DFT results

| Formula | Space group | Case | experiment | Functional | Remark | Result |
|---|---|---|---|---|---|---|
| VW | Imma, No. 74 | - | - | PET-OMAD-S (machine-learned potential) | - | volume 14.3 Å³ per atom |
| ordered Ba0.5Sr0.5O | P4/mmm, No. 123 | - | - | r2SCAN meta-GGA | - | shear modulus (Hill average) 45.62 GPa; Young's modulus (Hill average) 115.6 GPa; elastic constant C11 142.0 GPa; elastic constant C12 57.60 GPa; elastic constant C13 48.61 GPa; elastic constant C33 151.9 GPa |
| Rb2Li4Ac2BiSb3 | Cm | - | - | GGA-PBEsol | - | volume 31.4 Å³ per atom |
| Mg8In | I4/mmm, No. 139 | neutral magnesium vacancy (next to 2 In and 10 Mg), supercell size: 27 atoms | - | HSE03 | - | density of states within about 0.4 eV of the Fermi level 0.395 states/eV per atom |
| ZrTiTe3 | P-1, No. 2 | selenium replacing tellurium (4-fold site), 1/18 substitution | - | r²SCAN+SOC | - | density of states within about 0.4 eV of the Fermi level 0.637 states/eV per atom |
| Hf3MoRu2 | - | thin film exposing the (110) face, with a thickness of about 11 Å | - | r2SCAN meta-GGA | - | density of states within about 0.2 eV of the Fermi level 0.881 states/eV per atom |
| BaAlAsPO8 | P3m1, No. 156 | - | - | HSE06 hybrid DFT | doubtful: the cell and its end members may not have kept one structure | energy of mixing from BaAlP2O8 and BaAlAs2O8 in the P-3m1 structure 11.59 meV/atom |
| Ta2Mo3 | I4/mmm, No. 139 | neutral molybdenum vacancy (8-fold site), 25-atom supercell, Mo-rich conditions | - | r2SCAN meta-GGA | - | formation energy 3.43 eV |
| CoNi3Cu3 | R3m, No. 160 | (11-20) surface, d_slab = 3.7 Å | - | GGA-PBEsol | - | surface energy 2.40 J/m² |
| ordered W0.25Mo0.75SeTe | - | neutral molybdenum-on-selenium antisite (site 3 of 4) in a sheet, supercell size: 72 atoms | - | HSE06 hybrid DFT | - | height between the outermost atoms 3.692 Å; mean outward shift of the defect site's first shell of neighbours 0.030 Å; largest shift of a host atom 0.145 Å |
| K2Zn3O4 | C2/c, No. 15 | fluorine replacing oxygen (site 1 of 2), 1/16 substitution | - | GGA-PBEsol | - | computed widest gap near the Fermi level 1.336 eV; computed gap between filled and empty levels 0.000 eV |
| Fe13Ge3 | Pm-3m, No. 221 | - | - | GGA-PBEsol | - | density of states within about 0.4 eV of the Fermi level 0.974 states/eV per atom; spin polarisation near the Fermi level -1.04 %; largest spin moment on one atom 2.478 μB |
| Y3Sc2In3N8 | C2/m, No. 12 | neutral indium vacancy (site 1 of 2), 32-site supercell, all Δμ = 0 relative to the elemental phases | - | HSE06 hybrid DFT | doubtful: it includes the strain energy of another functional's geometry | formation energy 6.25 eV |
| β-MoSi2 | P6222 | - | - | HSE06 hybrid DFT | - | computed widest gap near the Fermi level 0.568 eV; computed gap between filled and empty levels 0.568 eV |
| CaIrSn3 | I4mm, No. 107 | (100) surface, d_slab = 9.5 Å | - | GGA-PBEsol | - | work function 4.07 eV |
| ScZrTiAl | P4/nmm, No. 129 | (100) surface, d_slab = 4.2 Å | - | GGA-PBEsol | - | surface energy 1.58 J/m² |
| HfTi3Rh4Si4 | Pm | - | - | PET-OMat-S (machine-learned potential) | - | formation energy -1.00 eV per atom |
| CaCu4P2 | P4_2/mnm, No. 136 | (001) surface, d_slab = 7.5 Å | - | GGA-PBEsol | - | surface energy 1.24 J/m² |
| Hf4IrZn3 | Pmmm, No. 47 | neutral nitrogen interstitial defect, 32-site supercell, all Δμ = 0 relative to the elemental phases | - | r2SCAN meta-GGA | doubtful | formation energy -1.86 eV |
| SrRu2GeP | I4mm, No. 107 | neutral interstitial germanium, supercell size: 25 atoms | - | GGA-PBEsol | - | density of states within about 0.4 eV of the Fermi level 0.363 states/eV per atom |
| In2AlP3 | P3m1, No. 156 | cadmium replacing indium (site 3 of 4), 1/16 substitution | - | r²SCAN0 | doubtful | net spin moment of the cell 0.000 μB; largest spin moment on one atom 0.000 μB |
| Cr3C2 | R-3c, No. 167 | - | Cr3C2 (Pnma): Poisson's ratio = 0.26 (polycrystal, ultrasonic interferometry) | r2SCAN meta-GGA | - | elastic constant C33 421.5 GPa; elastic constant C44 59.87 GPa; Poisson's ratio (Hill average) 0.384; longitudinal speed of sound in a polycrystal 7.915 km/s; transverse speed of sound in a polycrystal 3.431 km/s; elastic Debye temperature 548.7 K |
| ordered MoTeSe0.5S0.5 | - | two-dimensional structure | - | SCAN | doubtful | ionization energy 5.31 eV |
| Rh2Ni3 | Immm, No. 71 | (001) surface, d_slab = 6.4 Å | - | HSE12s | doubtful: it includes the strain energy of another functional's geometry | surface energy 1.30 J/m² |
| Ti2CF2 | - | neutral titanium vacancy in a sheet, 45-site supercell, all Δμ = 0 relative to the elemental phases | - | GGA-PBEsol | doubtful | formation energy 3.65 eV |
| SnSi3 | P3m1 | neutral Sn vacancy (site 2 of 3), 36-atom cell, Si-rich | - | DFT-LDA | doubtful: it includes the strain energy of another functional's geometry | formation energy 3.70 eV |
| Zr2TiRuN4 | P21/m | (010) surface, 6.4 Å film | - | r2SCAN meta-GGA | - | density of states within about 0.2 eV of the Fermi level 0.286 states/eV per atom |
| CeTeCl | - | thin film exposing the (001) face, with a thickness of about 8 Å | - | HSE12s | - | largest spin moment on one atom 0.992 μB |
| Au5GaSn4 | P1, No. 1 | arsenic replacing tin (site 2 of 4), 1/12 substitution | - | r²SCAN+SOC | doubtful: it includes the strain energy of another functional's geometry | substitution energy 0.57 eV |
| TaW3S8 | Imm2, No. 44 | neutral tungsten vacancy (site 2 of 2), supercell size: 24 atoms | - | rVV10 | - | density of states within about 0.4 eV of the Fermi level 0.251 states/eV per atom |
| MgMnGe | P4/nmm, No. 129 | (100) surface, d_slab = 9.6 Å | - | optB86b-vdW | - | density of states within about 0.2 eV of the Fermi level 0.695 states/eV per atom; spin polarisation near the Fermi level -12.38 %; largest spin moment on one atom 2.718 μB |
| Y5Bi4S | I4/m, No. 87 | (110) surface, d_slab = 20.4 Å | - | HSEsol | - | work function 3.80 eV |